formula & symmetry & system & measured & functional & volume [Å³/atom] \\
\hline
beta-MoGe2 & I4/mmm & +1.6% uniaxial strain along [001] & unstrained MoGe2 (Pnma): volume = 15.65 Å³/atom (diffraction) & DFT (PBEsol) & 15.0 \\
Mg4SSe2Te & R3m & - & - & r2SCAN meta-GGA & 27.1 \\